## Ni₂Se₃ (R3̄), (0001) plane strained biaxially by -0.5%
LAK results
density of states N(E) averaged over approximately E_F ± 0.2 eV: 0.577 states/eV per atom

## Cs4RbKBi2 (P-62m)
HSE06 hybrid DFT results
mass density: 4.057 g/cm^3
mean NN distance: 3.873 Å
lattice parameter a: 11.17 Å
length of lattice vector c: 12.20 Å

## TaAg₂Al₂Ge (I4/mmm), keeping the TaNi₂Al₂Ge lattice
DFT-LDA results
density of states N(E) averaged over approximately E_F ± 0.4 eV: 0.474 states/eV per atom

## V3Mn3Sb2 (R32)
RPA@r2SCAN results
E_form: -0.12 eV per atom

## TaCuSi (P6₃/mmc), keeping the HfCuSi lattice
GGA-PBEsol results
density of states N(E) averaged over approximately E_F ± 0.2 eV: 0.412 states/eV per atom
shear modulus (VRH average): 60.76 GPa
modulus of elasticity (Hill average): 159.4 GPa
C11: 234.4 GPa
C12: 91.16 GPa
C13: 122.5 GPa

## Si₃C₄ (C2/m), applied [100]–[010] shear of +4.5%
GFN1-xTB (tight binding) results
electron effective mass m*: 0.64 m0

## ScWO₄ (I4₁/a)
PET-MAD-S 1.6 (machine-learned potential) results
cell volume per atom: 11.1 A^3/atom

## Mg2SiO4 (P-3m1), -0.8% biaxial strain in the (0001) plane
r2SCANh results
calculated VBM–CBM gap: 6.59 eV
measured: unstrained Mg2SiO4 (forsterite, Pnma): band gap 8.8 eV

## L10-ordered PtFe, (001) plane strained biaxially by +0.8%
optB88-vdW results
remark: not the ground state
total magnetic moment per atom: 0.00 μB per atom
measured: unstrained PtFe (P4/mmm): net moment 1.7 μB/atom

## Zr₅Tl (Cmmm), under biaxial strain of +2.4% in the (010) plane, other dimensions fixed
OFR2 results
density of states N(E) averaged over approximately E_F ± 0.2 eV: 1.266 states/eV per atom

## Fe₂PtAu₃Ir₂ (Pmmm)
v2-sregTM results
density of states N(E) averaged over approximately E_F ± 0.2 eV: 0.847 states/eV per atom
spin polarization near E_F: -48.61 %
max. atomic spin moment m_s: 3.220 μB

## PbGe₂Se₂Te (P3m1)
DFT-LDA results
E_form: -0.29 eV per atom